According to LDA, rhombohedral lanthanum iron oxide [R-3c] (alternating spin-up and spin-down (0001) planes) has a calculated smallest valence-to-conduction band gap at the same k-point of 0.282 eV.

At the PBE level, monoclinic SnSi5Ge6 [C2] (uniaxial strain ε = +2% along [010]) shows a calculated smallest valence-to-conduction band gap at the same k-point of 0.498 eV.

According to HSEsol, monoclinic GeC3O8 [C2] (uniaxial strain ε = +1% along [100]) has a calculated smallest valence-to-conduction band gap at the same k-point of 6.433 eV.

According to PBE+D3(BJ), CuAlCl4 [P2/m] has a calculated smallest valence-to-conduction band gap at the same k-point of 1.874 eV. Experimentally, CuAlCl4 (P-42c) has an optical gap of 4.39 eV (powder, diffuse reflectance).